When ordered PbS₀.₇₅Te₀.₂₅ [Cm] (ordered P1 structure with 46% unlike-atom pairs) is calculated with PET-OMAD-S (machine-learned potential), the ΔEf is -0.5 eV/atom.
We ran r2SCAN+D4 on Li4NH [I41/a] and found that its volume per atom is 9 Å^3/atom. Experimentally, Li4NH (I41/a) has a volume of 9.79 Å³/atom (293 K, diffraction).
We ran DFT (r2SCAN) on fluorite-type SiO2 [Fm-3m] and found that its total-energy difference E − E_P41212 is 1337 meV atom⁻¹.
We ran LAK on a two-dimensional crystal of NbOBrI (in-plane strain: -0.75%, biaxial) (remark: doubtful) and found that its hole eff. mass (directional harmonic avg.) is 2.996 m₀.